Calculated properties

r²SCAN predicts that hexagonal Ag2Sr (P6/mmm) has a volume of 26.6 Å³/atom. Experimentally, Ag2Sr (Imma) has a volume of 25.57 Å³/atom (diffraction).
r²SCAN gives Mn2TlSbTe (P4/nmm) a magnetic moment of 0.00 μB/atom.
GGA-PBE predicts that tetragonal NiCaGeH (P4/nmm) has a density of 4.63 g/cm³, an energy above competing phases of 27 meV/atom, a cohesive energy of 3.69 eV/atom and a states at Fermi level of 0.35 per eV per atom.
r²SCAN gives orthorhombic Ir3LaSi2 (Cccm) a magnetic moment of 0.00 μB/atom.
r²SCAN gives GaGeO3(OH) (Pmc21) (no spin) a density of 5.37 g/cm³ and a cohesive energy of 4.65 eV/atom.
PBE+U gives orthorhombic Mn2Ba5O9 (Imm2) a density of 5.93 g/cm³.
GGA-PBE gives rhombohedral AuCdI3 (R3) a formation energy of -0.39 eV/atom.
r²SCAN gives rhombohedral LuOCl (R-3m) a formation energy of -3.39 eV/atom. When it is measured, the formation enthalpy is -981 kJ/mol (powder, 298 K, oxide melt drop solution calorimetry).
r²SCAN gives orthorhombic PdNi3Cs4O8 (Amm2) a volume of 22.4 Å³/atom.
r²SCAN gives tetragonal ordered Mg0.5Zn0.5S (I-42d) a density of 3.03 g/cm³ and an energy above competing phases of 25 meV/atom.
r²SCAN+rVV10 predicts that TlTaO4 (I41md) has a density of 9.66 g/cm³ and a cohesive energy of 5.81 eV/atom.
r²SCAN predicts that monoclinic Y2SrSe4 (C2/m) has an electronic permittivity by r2SCAN of 5.40.
GGA-PBE gives tetragonal Au2Yb (I4/mmm) a computed band gap of 0.00 eV.
GGA-PBEsol predicts that hexagonal Mo3Ni2O8 (P63mc) (compare: mixture) has a volume in PBEsol of 10.60 Å³ per atom, a formation energy in PBEsol of -1.586 eV per atom and a largest moment on an atom in PBEsol of 1.41 μB.
r²SCAN predicts that MnSnP2 (I-42d) has a density of 4.17 g/cm³, an energy above competing phases of 63 meV/atom and a cohesive energy of 3.58 eV/atom.
r²SCAN gives tetragonal CuGdOSe (P4/nmm) a magnetic moment of 0.00 μB/atom.